First-principles data

Task: estimate the HSE06 hybrid DFT result for ScCo in Pm-3m.
Answer: calculated Eg 0.00 eV
When it is measured, the band gap is 0 eV (CsCl type, a metal, no gap).

Q: What does r2SCAN meta-GGA give for SnSrBa in F4̄3m, #216?
A: The calculated Eg is 0.52 eV.

Task: estimate the r²SCAN+rVV10 result for HPbSI in C2/m.
Answer: calculated Eg 2.24 eV

Task: estimate the HISS result for RuRh₃ in Pm3̄m, #221.
Answer: calculated Eg 0.00 eV

Task: estimate the DFT-LDA result for InAl₂ in C2/m, #12.
Answer: calculated Eg 0.00 eV

Q: What does HSE06 hybrid DFT give for SrCaBr2 in R-3m (-1.5% uniaxial strain along [1-100])?
A: The calculated Eg is 0.00 eV.

Q: What does HSE06 hybrid DFT give for Ga₅P₂As₂Sb in Imm2, #44 (with the lattice vectors of In₅P₂As₂Sb)?
A: The calculated Eg is 0.00 eV.

Task: estimate the DFT (PBEsol) result for YCuSeTe in R-3m (on the lattice of LaCuSeTe).
Answer: calculated Eg 0.77 eV

Q: What does HSE06 hybrid DFT give for AgCuSrGeS₃Se in P1, #1 (remark: doubtful: this method may have relaxed the cell to another structure than the given one)?
A: The calculated Eg is 1.77 eV.

Q: What does evGW0@r²SCAN give for GaScMgO₄ in Imma, #74?
A: The calculated Eg is 5.77 eV.

Q: What does DD-r²SCANH give for CaMg3O4 in Cmmm?
A: The calculated Eg is 7.39 eV.

Q: What does LDA+SOC give for V₃Ta₄ in P6/mmm, #191?
A: The calculated Eg is 0.00 eV.

Task: estimate the DFT-LDA result for Al₄SeS₃ in Cm, #8.
Answer: calculated Eg 1.04 eV

Q: What does HSE06 hybrid DFT give for TaHfBa₂O₆ in P4/mmm, #123?
A: The calculated Eg is 0.00 eV.

Task: estimate the HSE06 hybrid DFT result for BeAg2GeSe4 in I-4.
Answer: calculated Eg 1.73 eV

Task: estimate the DFT-LDA result for Al₂In₂P₃Sb in Amm2, #38.
Answer: calculated Eg 0.44 eV

Task: estimate the DFT (PBEsol) result for Zn₇CdO₈ in P3m1, #156.
Answer: calculated Eg 0.18 eV

Task: estimate the r²SCAN+SOC result for CdHg3ZnSe5 in Imm2.
Answer: calculated Eg 0.00 eV

Q: What does TPSSh give for Rb2PdF6 in P-3m1 (at 5 GPa)?
A: The calculated Eg is 3.62 eV.

Q: What does rev-vdW-DF2 give for C38-type manganese aluminum germanide (-2% (110) biaxial strain)?
A: The calculated Eg is 0.00 eV.
Measurements on unstrained MnAlGe (P4/nmm) find a band gap of 0 eV (metallic, no gap).

Task: estimate the HSEsol+SOC result for LiThNS in R-3m (on the lattice of LiThNSe).
Answer: calculated Eg 2.64 eV

Q: What does r2SCAN meta-GGA give for Bi₃SbGe₂O₁₀ in P1, #1?
A: The calculated Eg is 2.92 eV.

Task: estimate the HSEsol result for TiAl3 in Pmmm.
Answer: calculated Eg 0.00 eV
Measurements on TiAl3 (phase not stated) find a band gap of 0 eV (metallic, no gap).

Task: estimate the B3LYP result for Sc₄C₃ in I4̄3d, #220.
Answer: calculated Eg 1.58 eV

Task: estimate the GLLB-SC result for SiSeS in I212121.
Answer: calculated Eg 4.39 eV

Q: What does HSE06 hybrid DFT give for B₂PSb in R3m, #160 (+2% strain applied along the [112̄0] axis)?
A: The calculated Eg is 0.70 eV.

Q: What does DFT (PBEsol) give for Mg2HgZnS4 in P3m1?
A: The calculated Eg is 1.11 eV.

Task: estimate the PBE0+SOC result for InAl3Bi4 in Cm (on the lattice of InAl3Sb4) (remark: doubtful: the k-mesh, or the interpolation on it, may be too coarse).
Answer: calculated Eg 0.43 eV

Q: What does GW (G0W0 from HSE06) give for LiNaRb₂Se₂ in P4̄m2, #115?
A: The calculated Eg is 4.21 eV.

Task: estimate the DFT-LDA result for zinc silicate in Imma, #74.
Answer: calculated Eg 2.02 eV
Experimentally, Zn2SiO4 (willemite, R-3) has a band gap of 5.4 eV.

Q: What does HISS give for GaFeRhCo in Pmmm, #47?
A: The calculated Eg is 0.00 eV.

Task: estimate the DFT-LDA result for MgCd3S2Se2 in R3m (-2% biaxial strain in the (0001) plane).
Answer: calculated Eg 0.00 eV